DFT results

WC predicts that LaLu5N6 (C2/m) (remark: doubtful: it includes the strain energy of another functional's geometry) has a formation energy of -2.06 eV per atom.
DFT (PBEsol) predicts that HfTi2Ru4Al (Pmmm) has a formation energy of -0.73 eV per atom.
MACE-MPA-0 (machine-learned potential) gives CdCuBi4S8 (C2/m) a formation energy of -0.34 eV per atom.
r2SCAN+D3(BJ)-ATM predicts that silver thioarsenate (Ag3AsS4) (Pmn2_1) has a formation energy of -0.20 eV per atom.
DFT-LDA gives CuAuSn (I4/mmm) a formation energy of -0.08 eV per atom.
r2SCAN+rVV10 gives NiC2N2SeS (Cm) a formation energy of 0.11 eV per atom.
optB86b-vdW gives Cr3Al4 (I4/mmm) (remark: doubtful: it includes the strain energy of another functional's geometry) a formation energy of -0.09 eV per atom.
SOGGA predicts that In6As5Sb (P-4m2) has a formation energy of -0.12 eV per atom.
DFT (r2SCAN) predicts that Ba4PoI4 (C2/m) has a formation energy of -1.90 eV per atom.
DFT (r2SCAN) gives Ti2Rh3 (I4/mmm) a formation energy of -0.76 eV per atom.
r2SCAN+D3(BJ) gives CaLa2Zn (Immm) a formation energy of -0.11 eV per atom.
hybrid DFT (HSE06) gives PdAu2Cu2Zn2 (C2/m) (remark: doubtful: it includes the strain energy of another functional's geometry) a formation energy of -0.26 eV per atom.
hybrid DFT (HSE06) gives Y4CN (Imma) (remark: doubtful: it includes the strain energy of another functional's geometry) a formation energy of -0.81 eV per atom.
DFT (r2SCAN) predicts that NaAl2TaO6 (R-3) (remark: doubtful: it includes the strain energy of another functional's geometry) has a formation energy of -2.91 eV per atom.
DFT (r2SCAN) gives copper germanium selenide (Cu2GeSe3) (Cmc2_1) a formation energy of -0.28 eV per atom. When Cu2GeSe3 (Cc) is measured, the formation enthalpy is -173.9 kJ/mol, or -0.3004 eV/atom (powder, 298 K, EMF with a solid Cu+ electrolyte).
SevenNet-0 (machine-learned potential) predicts that BaAgF6 (R-3m) has a formation energy of -2.00 eV per atom.
hybrid DFT (HSE06) gives Rh2CoAl (P3m1) (remark: doubtful: it includes the strain energy of another functional's geometry) a formation energy of -0.31 eV per atom.
DFT (PBEsol) predicts that LiMgRh2Zn2 (P1) has a formation energy of -0.31 eV per atom.
DFT (r2SCAN) predicts that Ag5Te2Se (C2/c) has a formation energy of -0.04 eV per atom.
PET-MAD-S 1.6 (machine-learned potential) predicts that Ga3PtAg12 (Im-3m) has a formation energy of 0.02 eV per atom.
PET-OMat-S (machine-learned potential) predicts that Sc3MnCu2Pb3 (Amm2) has a formation energy of -0.16 eV per atom.
PET-OMat-S (machine-learned potential) gives Fe4Si7Ge (Imm2) a formation energy of -0.13 eV per atom.
r2SCAN+SOC predicts that Ru2PtAl3 (P4/mmm) (remark: doubtful: it includes the strain energy of another functional's geometry) has a formation energy of -0.89 eV per atom.
DFT-LDA gives HgZn2S2Te (P3m1) a formation energy of -0.47 eV per atom.